Simulation summary

tetragonal ZrO$_2$ in I4/mmm by HSE06 hybrid DFT -> calculated E$_g$ (direct) 5.98 eV [experiment: ZrO2 (monoclinic, P21/c): smallest direct gap = 5.3 eV (electron energy loss spectroscopy)]
orthorhombic Tl$_2$Hg$_3$Se$_4$ in C222 by HSE06 hybrid DFT -> calculated E$_g$ (direct) 1.38 eV [experiment: Tl2Hg3Se4 (C2/c): optical gap = 1.57 eV (at an unstated temperature)]
triclinic KAg$_2$BS$_3$ in P-1 by r²SCAN+rVV10 -> calculated E$_g$ (direct) 1.98 eV
tetragonal Li$_2$Te in P4/nmm by HSEsol -> calculated E$_g$ (direct) 3.07 eV, crystal density 3.77 g/cm^3, energy above the lowest-energy combination of other phases 51 meV per atom [experiment: Li2Te (fluorite, Fm-3m): density = 3.39 g/cm³ (X-ray)]
beta-ZnP$_2$ by r2SCAN meta-GGA -> calculated E$_g$ (direct) 0.97 eV [experiment: band gap = 1.6 eV (black modification (type 2), single crystal, 2 K, from D exciton series, E perpendicular to c)]
orthorhombic Cs$_2$ZnSi$_2$P$_4$ in C222 by HSE06 hybrid DFT -> calculated E$_g$ (direct) 0.87 eV
rhombohedral Cs$_2$GeI$_3$Cl$_3$ in R3m by HSE06 hybrid DFT -> calculated E$_g$ (direct) 1.49 eV, crystal density 3.76 g/cm^3, energy above the lowest-energy combination of other phases 55 meV per atom
tetragonal AgCuBr$_2$ in P-4m2 by HSE06 hybrid DFT -> calculated E$_g$ (direct) 1.98 eV